First-principles data

Within PBE+D3, Ca4NSbBr2 [I-4m2] is found to have an average volume per atom of 26.7 Å^3/atom.

CsAuBr3 [No. 12] was studied in GGA-PBE, where its formation energy equals -1.00 eV atom⁻¹.

GeSiO4 [No. 69] (external pressure of 16 GPa) was studied in GGA-PBE, where its conduction-band effective mass equals 0.60 mₑ.

La3NbO7 [Cmmm] was studied in SevenNet-0 (machine-learned potential), where its average volume per atom equals 15.7 Å^3/atom. Measurements on La3NbO7 (Cmcm) find a volume of 15.01 Å³/atom (diffraction).

Within PET-MAD-S 1.6 (machine-learned potential), KYPt2P2 [No. 25] is found to have a formation energy of -0.99 eV atom⁻¹.

Within GGA-PBEsol, K2TaSbO6 [No. 123] (remark: doubtful) is found to have a hole effective mass mh* harmonically averaged over directions of 1.198 mₑ.

Within SCAN, C15 HfW2 [Fd-3m] (remark: doubtful: it includes the strain energy of another functional's geometry) is found to have a formation energy of -0.16 eV atom⁻¹.

ZnSiO3 [C2/m] was studied in rigid-ion Morse (force field) (remark: without LO-TO splitting), where its highest Γ-point phonon frequency equals 932 1/cm.

Ni3Au2Cd3 [No. 47] ((001)-plane biaxial strain: +1.6%) was studied in PET-OMAD-S (machine-learned potential), where its energy relative to the unstrained structure equals 3.421 meV per atom and its mean in-plane stress σ∥ (positive = tensile) equals 2.092 GPa.

Within PBE+D3(BJ), Ga2SeS [P-3m1] is found to have a B0 of 33 GPa.

pyrite-type HAlO2 was studied in GGA-PBE, where its conduction-band effective mass equals 0.37 mₑ.

Within GGA-PBE, Hg2ZnTe3 [No. 5] (under uniaxial strain of +1% in the [100] direction, other dimensions fixed) is found to have a min. optical phonon freq. at Γ (imag. as negative) of 22.27 1/cm.

wurtzite indium antimonide ([1-100] axis strained uniaxially by +1.6%) was studied in PET-OMat-S (machine-learned potential), where its energy relative to the unstrained structure equals 1.527 meV per atom and its uniaxial stress (+ tensile, − compressive) equals 0.838 GPa.

Sb4N3F3 [No. 12] (external pressure of 6 GPa) was studied in GGA-PBEsol, where its cell parameter a equals 11.82 angstrom, its b-axis length equals 3.527 angstrom, its cell parameter along the c axis equals 9.199 angstrom, its theoretical density equals 6.996 g cm⁻³, its mean nearest-neighbour (NN) spacing equals 2.168 angstrom and its shortest N–neighbor distance in the first coordination shell equals 2.080 angstrom.

yttrium niobate [No. 4] ([001] axis strained uniaxially by +0.75%) was studied in MACE-MPA-0 (machine-learned potential), where its energy relative to the unstrained structure equals 0.430 meV per atom and its uniaxial stress (+ tensile, − compressive) equals 1.477 GPa.

Within r²SCAN, MgZnHf2O6 [Pmc21] (remark: doubtful: it includes the strain energy of another functional's geometry) is found to have a formation energy of -3.19 eV atom⁻¹.

Within r²SCAN, CoCr2As2O10 [No. 14] is found to have a magnetic moment of 0.07 μB per atom.

Within r2SCAN+D3(BJ), CuMg [No. 221] is found to have a DOS within ~0.2 eV of EF of 0.273 states/eV per atom and an average vF of 12.07 10⁵ m/s.

sellaite (magnesium fluoride) ((001)-plane biaxial strain: +1.5%) was studied in LDA, where its energy relative to the unstrained structure equals 2.287 meV per atom and its mean in-plane stress σ∥ (positive = tensile) equals 2.969 GPa.

lithium metathiogermanate [No. 9] was studied in SevenNet-0 (machine-learned potential), where its B0 equals 27 GPa.

Within GGA-PBE, WRu4Ir [No. 38] (under uniaxial strain of -3.6% in the [100] direction, other dimensions fixed) is found to have a DOS within ~0.2 eV of EF of 0.784 states/eV per atom.

SnSi5 [No. 119] was studied in GFN1-xTB (tight binding), where its B0 equals 81 GPa.

NaNCO [No. 160] was studied in r²SCAN, where its min. optical phonon freq. at Γ (imag. as negative) equals 124.4 1/cm, its direction-averaged optical dielectric constant equals 2.139, its n_avg (long-wavelength limit, mean over directions) equals 1.463 and its optical anisotropy Δn (ne − no) equals 0.243. When it is measured, the refractive index is 1.39 (powder, at 589 nm, in the basal plane, grain immersion).

titanium dioxide [No. 137] was studied in GW (G0W0 from PBE), where its calculated energy gap equals 3.81 eV. As measured, TiO2 (phase not stated) has a band gap of 3.03 eV (0 K, direct).

Rb4KNaAu2O2 [No. 123] was studied in HSE03, where its calculated energy gap equals 1.15 eV.

strontium disilicide [No. 166] was studied in MACE-MPA-0 (machine-learned potential), where its average volume per atom equals 24.6 Å^3/atom. In experiments on SrSi2 (P4332), the volume is 23.04 Å³/atom (diffraction).

CsCl-type AuZn was studied in WC, where its DOS within ~0.2 eV of EF equals 0.234 states/eV per atom, its average vF equals 15.24 10⁵ m/s, its polycrystalline shear modulus in the Voigt-Reuss-Hill approximation equals 24.94 GPa, its VRH Young's modulus equals 70.67 GPa, its elastic stiffness c11 equals 150.8 GPa and its elastic stiffness c12 equals 137.4 GPa. Experiment gives it a C11 of 141.8 GPa (single crystal, ultrasonic pulse echo) and a C12 of 133.9 GPa (single crystal, experiment).

Within GGA-PBE, GaAlAs2 [P3m1] is found to have a B0 of 63 GPa.

Within GGA-PBEsol, layered lithium cobalt oxide (remark: doubtful) is found to have a total (electronic + ionic) dielectric constant of 16.2.

Within LDA, an ultrathin sheet of Ta3S5Te (both in-plane lattice constants changed by +2%) (remark: doubtful) is found to have a vacuum work function of 5.44 eV.

Within TPSS, MgSiAs2O8 [No. 38] is found to have a conduction-band effective mass of 0.40 mₑ.

Within GGA-PBE, ScCu2GaO4 [No. 10] (with the lattice vectors of ScCu2InO4) (remark: without LO-TO splitting) is found to have a highest Γ-point phonon frequency of 590 1/cm.